Calculated properties

| crystal | space group | method | volume [Å³ per atom] | observed |
|---|---|---|---|---|
| Lu₂BeO₄ | P2₁/m | DFT (r2SCAN) | 12.3 | - |
| Hf₂Nb₃C₃Te₄ | P3m1 | DFT (PBE) | 20.8 | - |
| Ba2Cr3CoAs4 | C2/m | DFT (r2SCAN) | 22.6 | - |
| Ne (neon) | Fm3̄m | r²SCAN+rVV10 | 16.3 | - |
| AuSnF₈ | C2/m | DFT (r2SCAN) | 13.8 | - |
| Cs₂CoO₃ | C2/m | r²SCAN+U | 22.0 | - |
| NdRh₂Ge₂ | I4/mmm | DFT (PBE) | 18.4 | volume 17.87 Å³/atom (diffraction) |
| CaYFe₃O₈ | P1 | DFT (r2SCAN) | 11.8 | - |